Task: estimate the DFT (r2SCAN) result for Pt<sub>2</sub>GeSi [Pmc2<sub>1</sub>].
Answer: mean atomic volume 15.8 A^3/atom

Task: estimate the DFT (r2SCAN) result for Ba<sub>3</sub>AgCrN<sub>3</sub> [P6<sub>3</sub>/m].
Answer: mean atomic volume 23.5 A^3/atom

Q: What does DFT (r2SCAN) give for TiMo<sub>2</sub>B<sub>4</sub> [Immm]?
A: The mean atomic volume is 9.5 A^3/atom.

Task: estimate the r²SCAN+rVV10 result for VO2F [P4/n].
Answer: mean atomic volume 15.6 A^3/atom

Task: estimate the DFT (r2SCAN) result for Zn4PSeSBr [I-4].
Answer: mean atomic volume 22.1 A^3/atom

Q: What does DFT (r2SCAN) give for Ca<sub>2</sub>Ta<sub>2</sub>C<sub>3</sub> [C2/m]?
A: The mean atomic volume is 15.2 A^3/atom.

Task: estimate the r²SCAN+rVV10 result for TaW2Si6 [C222].
Answer: mean atomic volume 13.6 A^3/atom

Task: estimate the r²SCANh result for Sr<sub>23</sub>InW<sub>7</sub>ReN<sub>32</sub> [Cm].
Answer: mean atomic volume 19.2 A^3/atom

Task: estimate the DFT (r2SCAN) result for Pt<sub>7</sub>Zn [Fm-3m].
Answer: mean atomic volume 15.0 A^3/atom

Task: estimate the DFT (r2SCAN) result for W<sub>25</sub>N<sub>36</sub> [P321] (treated as non-magnetic).
Answer: mean atomic volume 10.8 A^3/atom

Q: What does r²SCAN+U give for alpha-Mn<sub>2</sub>V<sub>2</sub>O<sub>7</sub> [P-1]?
A: The mean atomic volume is 12.8 A^3/atom.
When Mn2V2O7 (C2/m) is measured, the volume is 12.85 Å³/atom (diffraction).

Task: estimate the r²SCAN+rVV10 result for PdInTe<sub>4</sub> [Cmcm].
Answer: mean atomic volume 29.2 A^3/atom

Task: estimate the DFT (r2SCAN) result for Gd2Th2UO10 [Immm].
Answer: mean atomic volume 13.6 A^3/atom

Q: What does DFT-PBEsol give for Ni<sub>7</sub>Si [Fm-3m]?
A: The mean atomic volume is 10.4 A^3/atom.

Task: estimate the DFT (r2SCAN) result for Ba<sub>4</sub>Tb<sub>8</sub>Rh<sub>14</sub>Ir<sub>9</sub> [P2/m].
Answer: mean atomic volume 19.1 A^3/atom

Task: estimate the DFT (r2SCAN) result for MgScAlO<sub>4</sub> [P2/m].
Answer: mean atomic volume 10.7 A^3/atom

Task: estimate the DFT (r2SCAN) result for PrMg<sub>35</sub>B<sub>72</sub> [P6/mmm].
Answer: mean atomic volume 9.7 A^3/atom

Task: estimate the DFT (r2SCAN) result for CdZn<sub>2</sub>Be<sub>2</sub>S<sub>5</sub> [C2].
Answer: mean atomic volume 18.2 A^3/atom

Q: What does DFT (r2SCAN) give for Ce1 F8 Hg1 K2 [P4/n]?
A: The mean atomic volume is 16.2 A^3/atom.

Q: What does r²SCAN+rVV10 give for RaSn<sub>12</sub>Te<sub>13</sub> [R-3]?
A: The mean atomic volume is 33.0 A^3/atom.

Task: estimate the r²SCAN+rVV10 result for CuNbMo2Se6 [P2/m].
Answer: mean atomic volume 19.7 A^3/atom

Q: What does hybrid DFT (HSE06) give for NdZnAsO [P4/nmm]?
A: The mean atomic volume is 18.6 A^3/atom.

Q: What does DFT (r2SCAN) give for Ra3GaN3 [Cmcm]?
A: The mean atomic volume is 23.7 A^3/atom.

Task: estimate the DFT (r2SCAN) result for MgHfZrCN<sub>2</sub> [P3m1].
Answer: mean atomic volume 11.9 A^3/atom